First-principles data

## hexagonal InGaO3 (P63/mmc), -1.5% biaxial strain in the (11-20) plane
HSE06@PBE results
calculated band gap: 3.46 eV
lab value: unstrained InGaO3 (β-Ga2O3 type, C2/m): band gap = 3.3 eV (approximate)

## Mo3ReS5Se3 (Pm), (001)-plane biaxial strain: +1.5%
PBE+D3(BJ) results
density of states within about 0.4 eV of the Fermi level: 0.292 states/eV per atom
energy relative to the unstrained cell: 5.186 meV/atom
mean in-plane stress, positive in tension: 3.186 GPa

## ordered Si0.5Ge0.5 (Imm2), uniaxial [100] strain of -0.8%
DFT (PBEsol) results
mean electron mass: 0.25 m_e

## RhPd (P4/mmm), uniaxial [110] strain of -1.2%
DFT (PBE) results
lowest optical phonon at the zone centre (negative if imaginary): 160.2 cm⁻¹

## Ba3SrTa2O9 (P-3m1), (0001)-plane biaxial strain: -1.5%
MACE-MPA-0 (machine-learned potential) results
energy relative to the unstrained cell: 4.208 meV/atom
mean in-plane stress, positive in tension: -2.857 GPa

## YErV2O8 (I-4), (001)-plane biaxial strain: -1.5%
DFT (PBEsol) results
net moment: 0.25 μB/atom

## ordered Zr0.5Ti0.5Se2 (P-4m2)
DFT (PBE) results
remark: doubtful: the gap is so narrow that the bands may be crossed or inverted
calculated band gap: 0.04 eV

## BaZrO3 (I4/mcm), -0.5% uniaxial strain along [001]
r2SCAN meta-GGA results
mean electron mass: 0.52 m_e

## InGa2Al3N6 (P31m)
PET-MAD-S 1.6 (machine-learned potential) results
energy of formation: -1.04 eV/atom

## rock-salt manganese sulfide, using the MgS cell parameters
DFT (PBEsol) results
net moment: 2.34 μB/atom

## Co3S4 (Fd-3m), +0.8% uniaxial strain along [001]
DFT (PBE) results
volume: 14.3 Å³/atom
lab value: unstrained Co3S4 (Fd-3m): volume = 14.91 Å³/atom (diffraction)

## WMo2S4TeSe, sheet
LAK results
remark: doubtful
electron affinity: 3.48 eV

## TaSiAs (P4/nmm)
DFT (PBEsol) results
remark: without LO-TO splitting
top optical phonon: 429 cm-1
lab value: TaSiAs (P4/nmm): highest zone-centre phonon = 420 cm⁻¹ (nanostructure, Raman)

## scandium tantalate (ScTaO4) (P-4m2)
DFT (PBE) results
hole mass (harmonic mean over directions): 1.308 m_e

## ordered AlP0.2As0.8 (R3m)
DFT (PBE) results
hole mass (harmonic mean over directions): 0.260 m_e

## Al2TaNbO8 (Cm)
DFT-LDA results
mean electron mass: 1.49 m_e

## scandium aluminate (ScAlO3) (R3m)
DFT (PBEsol) results
elastic Debye temperature: 765.7 K

## CsAgO (I4/mmm), started as I-4m2
DFT (PBEsol) results
static permittivity: 7.6

## IrNi2Si6 (P-3m1)
DFT (PBEsol) results
remark: doubtful
density of states within about 0.2 eV of the Fermi level: 0.279 states/eV per atom

## 1T-TiSe2 (P-3m1), +2% biaxial strain in the (0001) plane, other dimensions held
rev-vdW-DF2 results
mean Fermi velocity: 3.243 10⁵ m/s
energy relative to the unstrained cell: 6.827 meV/atom
mean in-plane stress, positive in tension: 2.682 GPa

## Hf2GeSiO8 (I-4m2)
PET-OMat-S (machine-learned potential) results
volume: 11.4 Å³/atom

## CuMnSeTe (Cm)
MACE-MPA-0 (machine-learned potential) results
volume: 20.4 Å³/atom

## HTiS2 (Cmcm)
PET-OMat-S (machine-learned potential) results
energy of formation: -0.89 eV/atom

## rutile cobalt(II) fluoride
DFT (PBEsol) results
shear modulus (Hill average): 36.50 GPa
Young's modulus (Hill average): 99.30 GPa
elastic constant C11: 133.3 GPa
elastic constant C12: 107.7 GPa
elastic constant C13: 99.40 GPa
elastic constant C33: 201.2 GPa
lab value: shear modulus = 37.71 GPa (rutile, 298 K, Hill average from single-crystal elastic constants, ultrasonic pulse)

## CsLiAu2Cl6 (I-4m2)
SevenNet-0 (machine-learned potential) results
volume: 30.6 Å³/atom

## Ti3NbO8 (P2/m), (100)-plane biaxial strain: -1.5%
rVV10 results
volume: 11.0 Å³/atom

## Al3S4 (Fd-3m), +3.38% shear strain between [001] and [110]
LAK results
density of states within about 0.4 eV of the Fermi level: 0.223 states/eV per atom

## NaBiF2Br2 (P4mm), (001)-plane biaxial strain: +2%
DFT (PBE) results
lattice constant a: 4.184 Å
lattice constant c: 7.016 Å
density: 5.811 g/cm³
mean distance to the nearest neighbour: 2.669 Å
strain normal to the (001) plane: -2.537 %

## ReRu3 (P6_3/mmc), +2.25% biaxial strain in (10-10), no Poisson relaxation
PET-OMAD-S (machine-learned potential) results
energy relative to the unstrained cell: 31.21 meV/atom
mean in-plane stress, positive in tension: 15.40 GPa

## ordered HgS0.5Se0.5 (P4/nmm), using the Pb2SSe cell parameters
DFT (PBEsol) results
mean distance to the nearest neighbour: 2.575 Å
mean distance from the Hg site to its 6 nearest neighbours: 2.982 Å

## ordered In0.25Ga0.75N (P3m1), +1% biaxial strain in (0001), no Poisson relaxation
PBE0@PBE results
calculated smallest direct gap: 2.212 eV
lab value: In0.25Ga0.75N (alloy, P63mc): band gap = 2.55 eV (film, 105 nm, 295 K, optical transmission)

## Ba2SrTi3O9 (Cmmm), (001)-plane biaxial strain: -1.5%
DFT (PBEsol) results
volume: 12.1 Å³/atom